DFT results

| compound | space group | case | functional | remark | result | experiment |
|---|---|---|---|---|---|---|
| MnFeNi₆ | P4/mmm, no. 123 | [001] axis strained uniaxially by +2% | GGA-PBE | - | near-Fermi-level density of states (DOS, window half-width ≈ 0.2 eV) 0.732 states/eV per atom; spin polarisation in the vicinity of the Fermi level -30.41 %; largest single-site spin moment (m_max) 3.107 μB | - |
| hcp Pt | P6₃/mmc, no. 194 | - | r²SCAN | - | cell volume per atom 15 A^3/atom | Pt (Fm-3m): volume 15.09 Å³/atom (diffraction) |
| TiNb3Co4 | P4/mmm | -2% biaxial strain in the (001) plane | MACE-MPA-0 (machine-learned potential) | doubtful: it relaxed to a cell whose proportions differ from the given one's by over 8% | cell volume per atom 14 A^3/atom | - |
| TaRuRhAl | P4mm, no. 99 | - | PET-OMat-S (machine-learned potential) | - | K_0 210 GPa | - |
| ordered AlP₀.₅As₀.₅ | R3m, no. 160 | [11-20] axis strained uniaxially by +0.75% | PBE+D4 | - | total energy per atom referenced to zero strain 0.440 meV/atom; uniaxial stress σ (positive in tension) 0.879 GPa | - |
| PbSi₂CGe₂ | P3m1, no. 156 | - | PET-MAD-S 1.6 (machine-learned potential) | - | formation energy 0.4 eV atom⁻¹ | - |
| Li₈PbGeO₈ | Amm2, no. 38 | - | PBEsol+U | doubtful | harmonic mean of the directional hole effective masses 1.377 m0 | - |
| FeCoO₂ | P2/m, no. 10 | under biaxial strain of -2.25% in the (100) plane | GGA-PBEsol | doubtful | total energy per atom referenced to zero strain 8.466 meV/atom | - |
| Li₂NiCuO₄ | Imma, no. 74 | - | PBE+U | - | total magnetic moment per atom 0.1 μB/atom | - |
| 2H-WSe₂ | - | - | r²SCAN+rVV10 | - | lowest zone-centre optic mode frequency (negative when imaginary) 21.76 cm⁻¹ | - |
| Ti₃SiO₈ | R-3, no. 148 | - | GGA-PBE | - | calculated band gap E_g 1.4 eV | - |
| Mg3ZnO4 | Cmmm | -1.6% uniaxial strain along [010] | PET-OMat-S (machine-learned potential) | - | cell volume per atom 10 A^3/atom | - |
| Ga₃Al₂As₂Sb₃ | Imm2, no. 44 | sheared by +1.8% between the [001] and [010] axes | WC | - | calculated band gap E_g 0.3 eV | - |
| FeB-type YNi | Pnma | at 10 GPa | GGA-PBEsol | - | near-Fermi-level density of states (DOS, window half-width ≈ 0.2 eV) 0.666 states/eV per atom | - |
| ordered ZrS₀.₅Se₁.₅ | - | nanosheet | GGA-PBEsol | - | E_vac − E_CBM 5.6 eV | - |
| WMoS₂Te₂ | P3m1, no. 156 | [1-100] axis strained uniaxially by +0.8% | rev-vdW-DF2 | - | calculated band gap E_g 0.2 eV | - |
| CO₂ | P6₂22, no. 180 | - | GGA-PBE | - | lowest zone-centre optic mode frequency (negative when imaginary) -234.1 cm⁻¹ | - |
| NdOI | P4/nmm, no. 129 | under 8 GPa | HSEsol | - | largest single-site spin moment (m_max) 2.844 μB | - |
| LaIn₂Sn | P4/mmm, no. 123 | keeping the LaSnPb₂ lattice | GGA-PBE | - | K_0 36 GPa | - |
| Mg2LiPd3In2 | P-4m2 | - | GGA-PBE | - | DOS at the Fermi level 0.338 states/eV per atom | - |
| wurtzite Si₀.₅Ge₀.₅ | - | under biaxial strain of +3% in the (0001) plane | PET-OMat-S (machine-learned potential) | - | lowest zone-centre optic mode frequency (negative when imaginary) 74.22 cm⁻¹ | - |
| NbNiCo2 | P4/mmm | - | GGA-PBEsol | - | calculated density 9.613 g/cm^3; mean distance to the closest neighbouring atom 2.528 Å; a 3.643 Å; c-axis length 3.507 Å; mean Ni-site bond distance (CN = 12) 2.544 Å | - |
| HfVTe₄ | P2/m, no. 10 | - | rev-vdW-DF2 | - | total magnetic moment per atom 0.2 μB/atom | - |
| Zn2InAl3O8 | R-3m | - | PBE0@PBE | - | calculated min. direct gap 5.442 eV | - |
| MnCu₃ | Cmmm, no. 65 | - | PW91 | not the ground state | total magnetic moment per atom 0.9 μB/atom | - |
| LaMnBiO | P4/nmm, no. 129 | under 4 GPa | HSE | - | calculated band gap E_g 1.1 eV | - |
| TaWSe4 | P-6m2 | on the lattice of TaWS4 | r²SCAN | - | calculated band gap E_g 0.0 eV | - |
| SrCaHf₂O₆ | I-42m, no. 121 | - | GGA-PBEsol | doubtful: it includes the strain energy of another functional's geometry | formation energy -3.5 eV atom⁻¹ | - |
| 6H-CdI₂ | P-3m1, no. 164 | - | SevenNet-l3i5+D3(BJ) (machine-learned potential) | - | formation energy -0.9 eV atom⁻¹ | CdI2 (phase not stated): formation enthalpy -48.4 kcal/mol, or -0.6996 eV/atom (298 K) |
| Sn5Cd3O8 | Cm | on the lattice of Sn5Ge3O8 | r²SCAN | - | near-Fermi-level density of states (DOS, window half-width ≈ 0.4 eV) 0.165 states/eV per atom | - |
| MgZn5O6 | R3 | +1% biaxial strain in the (0001) plane | GGA-PBE | - | perpendicular strain ε_⊥ along the (0001) normal -0.968 % | - |
| NaLaPb₂O₆ | I-42m, no. 121 | - | SevenNet-l3i5+D3(BJ) (machine-learned potential) | - | formation energy -1.6 eV atom⁻¹ | - |